Simulation summary

crystal	symmetry	functional	result	experiment
CdSnAs2	R-3m	MACE-MPA-0 (machine-learned potential)	isotropic shear modulus μ (Hill approximation) 24.27 GPa; E_VRH 64.29 GPa; energy relative to the I-42d phase 136.2 meV/atom; ν_VRH 0.324; vL (polycrystal) 3.702 km/s; shear sound speed (polycrystalline) 1.888 km/s	CdSnAs2 (I-42d): Young's modulus = 75.3 GPa, transverse speed of sound = 2.06 km/s
orthorhombic ordered Mg0.8Cd0.2O	Immm	SevenNet-l3i5+D3(BJ) (machine-learned potential)	isotropic shear modulus μ (Hill approximation) 88.87 GPa; E_VRH 223.9 GPa; ν_VRH 0.260; vL (polycrystal) 7.638 km/s; shear sound speed (polycrystalline) 4.350 km/s; elastic-constant Debye temperature TD 662.9 K	-
In2CO	Imma	MACE-MPA-0 (machine-learned potential)	isotropic shear modulus μ (Hill approximation) 46.10 GPa; E_VRH 123.6 GPa; frequency of the highest optical mode at Γ in the computed cell 493.4 cm^-1; ΔE relative to the R-3m configuration -10.68 meV/atom	-
LuGaAl2S6	R3	PET-MAD-S 1.6 (machine-learned potential)	isotropic shear modulus μ (Hill approximation) 33.88 GPa; E_VRH 90.38 GPa; elastic stiffness constant C11 147.3 GPa; elastic stiffness constant C12 76.06 GPa; elastic stiffness constant C13 57.68 GPa; elastic stiffness constant C33 140.8 GPa	-
Mo4S3Te5	Pm	PET-OMAD-S+D3(BJ) (machine-learned potential)	isotropic shear modulus μ (Hill approximation) 42.44 GPa; E_VRH 105.2 GPa; ν_VRH 0.239	-
trigonal LiAuB2C2	P-3m1	PET-OMat-S (machine-learned potential)	isotropic shear modulus μ (Hill approximation) 43.20 GPa; E_VRH 111.9 GPa; elastic stiffness constant C11 421.8 GPa; elastic stiffness constant C12 186.5 GPa; elastic stiffness constant C13 8.70 GPa; elastic stiffness constant C33 41.92 GPa	-
Mo3AlC2 MAX phase	-	PET-OMAD-S (machine-learned potential)	isotropic shear modulus μ (Hill approximation) 102.7 GPa; E_VRH 265.3 GPa; elastic stiffness constant C11 316.8 GPa; elastic stiffness constant C12 136.5 GPa; elastic stiffness constant C13 168.4 GPa; elastic stiffness constant C33 332.7 GPa	-
tetragonal NbP	I4_1md	DFT-PBE	isotropic shear modulus μ (Hill approximation) 104.4 GPa; E_VRH 264.4 GPa; elastic stiffness constant C11 324.5 GPa; elastic stiffness constant C12 154.9 GPa; elastic stiffness constant C13 126.2 GPa; elastic stiffness constant C33 257.4 GPa	C11 = 350 GPa (tetragonal non-centrosymmetric, single crystal, 77 K, ultrasound pulse-echo), C33 = 280 GPa (tetragonal, 1.8 K, ultrasound pulse-echo with density)
orthorhombic WRu3O8	Pmmm	PET-MAD-S 1.6 (machine-learned potential)	isotropic shear modulus μ (Hill approximation) 94.73 GPa; E_VRH 251.6 GPa; ν_VRH 0.328; vL (polycrystal) 6.812 km/s; shear sound speed (polycrystalline) 3.446 km/s; elastic-constant Debye temperature TD 522.4 K	-
monoclinic La3AlO6	Cm	MACE-MPA-0 (machine-learned potential)	isotropic shear modulus μ (Hill approximation) 52.53 GPa; E_VRH 133.4 GPa; ν_VRH 0.270; vL (polycrystal) 5.260 km/s; shear sound speed (polycrystalline) 2.952 km/s; elastic-constant Debye temperature TD 397.8 K	-
monoclinic LuTaO4	P2_1	DFT-PBEsol	isotropic shear modulus μ (Hill approximation) 92.00 GPa; E_VRH 235.8 GPa; ν_VRH 0.281; vL (polycrystal) 5.461 km/s; shear sound speed (polycrystalline) 3.012 km/s	-
orthorhombic FePtNi6	Pmm2	PET-OMat-S (machine-learned potential)	isotropic shear modulus μ (Hill approximation) 76.03 GPa; E_VRH 201.3 GPa	-